DFT-HSE06 gives rhombohedral Cd2HgZn2S5 (space group R3m) a calculated smallest valence-to-conduction band gap at the same k-point of 1.685 eV and a directionally averaged hole effective mass (harmonic mean) of 0.471 m₀.

DFT-PBEsol predicts that BeMg3O4 (space group I-42m) has a calculated smallest valence-to-conduction band gap at the same k-point of 3.890 eV.

OFR2 gives monoclinic Hf2S3Se (space group Pm) a calculated smallest valence-to-conduction band gap at the same k-point of 1.149 eV.

revPBE0 predicts that monoclinic RbSbO2 (space group C2/c) (same cell size and shape as CsSbO2) has a calculated smallest valence-to-conduction band gap at the same k-point of 4.082 eV.

DD-r2SCANH predicts that trigonal BaTiTa2O8 (space group P-3m1) (same cell size and shape as BaTiV2O8) has a calculated smallest valence-to-conduction band gap at the same k-point of 5.891 eV.

DD-r2SCANH predicts that monoclinic SrAl2O4 (strontium aluminate) (space group C2) (ε_biax = -1.5% in the (010) plane) has a calculated smallest valence-to-conduction band gap at the same k-point of 8.182 eV. Measurements on unstrained SrAl2O4 (P21) find an optical gap of 6.5 eV (onset of fundamental absorption in VUV spectra).

PBE0+SOC predicts that triclinic RbCdAsBr3Cl3 (space group P1) has a calculated smallest valence-to-conduction band gap at the same k-point of 4.699 eV.

DFT-HSE06 gives rhombohedral Ga4AlSbAs4 (space group R3m) a calculated smallest valence-to-conduction band gap at the same k-point of 0.581 eV and a directionally averaged hole effective mass (harmonic mean) of 0.168 m₀.

DFT-HSE06 predicts that tetragonal GaAlSb2 (space group I-42d) has a calculated smallest valence-to-conduction band gap at the same k-point of 1.461 eV and a directionally averaged hole effective mass (harmonic mean) of 0.144 m₀.

optB86b-vdW predicts that Te4AsP3Se2 (space group Cm) has a calculated smallest valence-to-conduction band gap at the same k-point of 0.369 eV.

B3LYP gives rhombohedral MgPb3SnTe5 (space group R3m) a calculated smallest valence-to-conduction band gap at the same k-point of 1.540 eV.

DD-RSH-CAM predicts that wolframite-type scandium niobate has a calculated smallest valence-to-conduction band gap at the same k-point of 6.335 eV. Experimentally, it has an optical gap of 4.8 eV (from a fit with excitons, not a Tauc plot, at room temperature, by diffuse reflectance, on a powder).

DFT-HSE06 gives rhombohedral Al2NP (space group R3m) a calculated smallest valence-to-conduction band gap at the same k-point of 0.374 eV, a VRH shear modulus G of 65.58 GPa, a VRH-averaged elastic modulus E of 167.2 GPa, a single-crystal elastic constant C11 of 211.9 GPa, a single-crystal elastic constant C12 of 67.92 GPa and a single-crystal elastic constant C13 of 65.55 GPa.

DFT-HSE06 gives K4CdN2 (space group R-3m) a calculated smallest valence-to-conduction band gap at the same k-point of 1.283 eV.

DFT-HSE06 gives cubic Na3SeO4F (space group P-43m) a calculated smallest valence-to-conduction band gap at the same k-point of 6.398 eV.

TASK predicts that LuAuOS (space group Cmme) has a calculated smallest valence-to-conduction band gap at the same k-point of 1.095 eV.

DFT-HSE06 gives trigonal Sr3OSe2 (space group P-3m1) (same cell size and shape as Sr3OS2) a calculated smallest valence-to-conduction band gap at the same k-point of 3.455 eV.

DD-r2SCANH predicts that monoclinic HfPbGe2O8 (space group P2/m) has a calculated smallest valence-to-conduction band gap at the same k-point of 2.810 eV.

optB88-vdW predicts that ZnSe (zinc selenide) has a calculated smallest valence-to-conduction band gap at the same k-point of 1.146 eV. Experimentally, ZnSe (F-43m) has a band gap of 2.82 eV.

DFT-HSE06 gives trigonal In3Ga5P8 (space group P3m1) a calculated smallest valence-to-conduction band gap at the same k-point of 1.498 eV.

DFT-HSE06 predicts that SiC (space group Imm2) has a calculated smallest valence-to-conduction band gap at the same k-point of 2.660 eV. Measurements on SiC (cubic, F-43m) find a smallest direct gap of 6.0 eV (300 K).

HSE06+D3 gives hexagonal TeAsCl (space group P63mc) (+2.4% uniaxial deformation along [1-100]) a calculated smallest valence-to-conduction band gap at the same k-point of 1.756 eV, an E(ε) − E(0) of 3.157 meV per atom and a tension-positive uniaxial stress of 1.622 GPa.

HISS gives rhombohedral Ga4AlP3Sb2 (space group R3m) (same cell size and shape as Ga4AlAs3Sb2) a calculated smallest valence-to-conduction band gap at the same k-point of 0.504 eV.

DFT-HSE06 gives tetragonal LiCd2GaS4 (space group I-42m) (ε_biax = +1.5% in the (001) plane) a calculated smallest valence-to-conduction band gap at the same k-point of 3.067 eV, an E(ε) − E(0) of 1.518 meV per atom and an avg. in-plane stress (+ = tension) of 0.702 GPa.